Calculated properties

* ordered Ba₀.₅Sr₀.₅ZrO₃ (Pmm2, no. 25), +1.5% biaxial strain in the (001) plane, other dimensions held: DFT-r2SCAN mean distance to the nearest neighbour 2.252 Å, longest distance from O to its first shell of neighbours 2.148 Å
* LiCu3Al4O8 (C2), -0.5% biaxial strain in the (010) plane: DFT-PBEsol longest distance from Cu to its first shell of neighbours 1.924 Å, strain normal to the (010) plane 0.605 %
* PdSe₂ (palladium selenide) (Pa3̄, no. 205), -1.6% uniaxial strain along [110]: PET-OMAD-S (machine-learned potential) volume 19 Å³ per atom [expt.: unstrained PdSe2 (Pbca): volume = 21.20 Å³/atom (diffraction)]
* BiAlSb₂ (bismuth aluminum antimonide) (P4̄m2, no. 115): MACE-MPA-0+D3(BJ) (machine-learned potential) volume 35 Å³ per atom
* ordered Al₂S₁.₅Se₁.₅ (P2/m, no. 10): r2SCAN+D3(BJ) mean distance from the Al site to its 6 nearest neighbours 2.523 Å
* Al₂GaPAs₂ (P3m1, no. 156), +1.5% uniaxial strain along [0001]: DFT-PBE volume 23 Å³ per atom
* wolframite-type TaScO₄: DFT-r2SCAN calculated smallest direct gap 4.609 eV
* α-MnSO₄, +1.5% biaxial strain in the (100) plane: PBE+U largest spin moment on one atom 4.566 μB [expt.: unstrained MnSO4 (orthorhombic, Cmcm): ordered moment = 4.8 μB (for Mn, 4.2 K)]
* Fe-Co-Pd compound Fe₃Co₂Pd (P3̄m1, no. 164): optB86b-vdW net moment 2.0 μB per atom
* ordered GeS₀.₁₂₅Se₀.₅Te₀.₃₇₅ (Pm, no. 6), +4.5% uniaxial strain along [010], other dimensions held: rev-vdW-DF2 mean distance to the nearest neighbour 2.609 Å, shortest distance from Ge to its first shell of neighbours 2.406 Å, longest distance from Ge to its first shell of neighbours 3.216 Å
* ZrTiSi2 (Pmn21), +2.4% biaxial strain in the (001) plane: DFT-PBE volume 17 Å³ per atom
* Sr3CrN3 (P63/m), +3% uniaxial strain along [1-100]: PET-OMat-S (machine-learned potential) energy relative to the unstrained cell 1.991 meV/atom, uniaxial stress, positive in tension 0.965 GPa
* cubic perovskite TiSrO₃, -1% uniaxial strain along [110]: PET-MAD-S 1.6 (machine-learned potential) lowest optical phonon at the zone centre (negative if imaginary) -82.95 cm⁻¹
* ordered Ta₀.₅Nb₀.₅O₂ (P4̄2₁m, no. 113): r2SCAN+rVV10 (remark: doubtful: it includes the strain energy of another functional's geometry) energy of formation -2.9 eV per atom
* BiTeCl, ultrathin sheet, +1.6% uniaxial strain along a shortest lattice vector, other dimensions held: DFT-PBEsol (remark: without LO-TO splitting) top optical phonon 189 cm⁻¹
* thortveitite-type In₂Si₂O₇: PBE+D3(BJ) volume 12 Å³ per atom [expt.: volume = 11.89 Å³/atom (300 K, diffraction)]
* MoReTe4 (P-6m2), at 1.5 GPa: rVV10 change in volume -3.668 %
* Ga2NP (P-4m2): DFT-PBE elastic constant C33 150.3 GPa, elastic constant C44 80.80 GPa, Poisson's ratio (Hill average) 0.251, Vickers hardness (empirical estimate) 9.836 GPa, longitudinal speed of sound in a polycrystal 6.373 km/s, transverse speed of sound in a polycrystal 3.673 km/s
* ordered Si₀.₁₂₅Ge₀.₈₇₅ (Cm, no. 8), -1% biaxial strain in the (010) plane: Tersoff (force field) volume 22 Å³ per atom
* Mn₂Os₂O₉ (manganese osmium oxide) (Fdd2, no. 43): PBE+U volume 13 Å³ per atom
* GeZn₂O₃ (P3m1, no. 156): DFT-PBEsol hole mass (harmonic mean over directions) 2.364 m_e
* α-Fe: DFT-r2SCAN net moment 2.6 μB per atom [expt.: saturation moment per atom = 2.22 μB (magnetization)]
* Hf₆C₅ (hafnium carbide) (C2/m, no. 12), +2.4% biaxial strain in the (001) plane, other dimensions held: DFT (LDA) density of states within about 0.4 eV of the Fermi level 0.243 states/eV per atom, energy relative to the unstrained cell 24.98 meV/atom, mean in-plane stress, positive in tension 11.99 GPa
* Al₂NP (R3m, no. 160), -1.5% uniaxial strain along [0001]: r2SCAN+D3(BJ) (remark: doubtful: so small a gap may close between the k-points) calculated band gap 0.0 eV
* Mn-Co-Pd-Pt compound MnCoPd₃Pt₃ (P4̄m2, no. 115), on the lattice of MnCoPd3Ni3: DFT-PBEsol net moment 0.8 μB per atom
* ordered Ga₀.₅Al₀.₅N (P3m1, no. 156): HSE06@PBE calculated smallest direct gap 3.925 eV
* LiH (lithium hydride) (Fm3̄m, no. 225), -2% biaxial strain in the (001) plane: AM05 energy relative to the unstrained cell 2.099 meV/atom, mean in-plane stress, positive in tension -2.178 GPa
* Au3In (Pm-3m): DFT-PBEsol (remark: without LO-TO splitting) top optical phonon 138 cm⁻¹
* K₂Hf₂O₅ (potassium hafnium oxide) (Pnna, no. 52), -2.25% biaxial strain in the (001) plane, other dimensions held: DFT-PBEsol mean in-plane stress, positive in tension -6.886 GPa
* YBi2O4Cl (P4/mmm), +2.25% uniaxial strain along [001]: PET-MAD-S 1.6 (machine-learned potential) energy relative to the unstrained cell 1.976 meV/atom, uniaxial stress, positive in tension 1.689 GPa
* CuLaSTe (P2₁/c, no. 14), -0.75% biaxial strain in the (010) plane: PBE+D3 mean electron mass 0.26 electron masses
* ordered Zr₀.₆Ti₀.₄N (C2/m, no. 12), +6.75% shear strain between [001] and [010]: DFT-r2SCAN mean distance to the nearest neighbour 2.141 Å, shortest distance from N to its first shell of neighbours 2.094 Å, longest distance from N to its first shell of neighbours 2.363 Å